Calculated properties

## Hf4Se3S5 (Cm, No. 8)
PBE+D3(BJ) results
theoretical smallest direct gap: 0.786 eV

## La2GeCl2 (R-3m)
LDA (VWN) results
theoretical smallest direct gap: 0.420 eV

## MgSnO3 (magnesium metastannate) (C2/m, No. 12)
PBEsol results
theoretical smallest direct gap: 2.280 eV

## InAlO3 (R32), -2.4% biaxial strain in the (10-10) plane
PBEsol results
theoretical smallest direct gap: 2.630 eV

## ilmenite-type magnesium titanate
PBE results
theoretical smallest direct gap: 3.555 eV
experiment: band gap 3.7 eV (geikielite)

## SnSiO4 (P2_1, No. 4)
PBEsol results
theoretical smallest direct gap: 2.575 eV

## CsAuF2 (R-3m)
PBE0 results
theoretical smallest direct gap: 2.833 eV

## HfZrGe2O8 (I-4, No. 82), ε_[110] = -0.5%, uniaxial
PBE results
theoretical smallest direct gap: 4.044 eV

## ZrTi3O8 (P-4m2, No. 115), biaxially strained by +1.2% in the (001) plane
r2SCAN results
theoretical smallest direct gap: 2.499 eV

## BaSrTi2O6 (BST50) (P4/mmm, No. 123), pressure: 3 GPa
HSE06 results
theoretical smallest direct gap: 3.248 eV
experiment: BaSrTi2O6 (alloy, Pm-3m): smallest direct gap 3.96 eV (film, optical transmittance)

## ZrGeO4 (zirconium germanate) (I-4m2, No. 119), biaxially strained by +3% in the (110) plane
r2SCAN results
theoretical smallest direct gap: 3.514 eV

## Pb2BiTaO6 (Pmm2)
HSE06@PBE results
theoretical smallest direct gap: 2.640 eV

## Sn5S2SeTe2 (I4mm, No. 107)
optB88-vdW results
theoretical smallest direct gap: 0.417 eV

## InGaAl2Se6 (Cm), +2.4% biaxial strain in the (001) plane
HSE06@PBE results
theoretical smallest direct gap: 2.026 eV

## Pb2GeSiO8 (C2/m, No. 12)
HSE06@PBE results
remark: doubtful: the step to a band edge, which was taken from another method's bands, may not hold here
theoretical smallest direct gap: 0.320 eV

## cubic zinc sulfide, biaxially strained by +1.5% in the (110) plane
PBE+D3(BJ) results
theoretical smallest direct gap: 2.036 eV
experiment: unstrained ZnS (zincblende, F-43m): band gap 3.66 eV (300 K)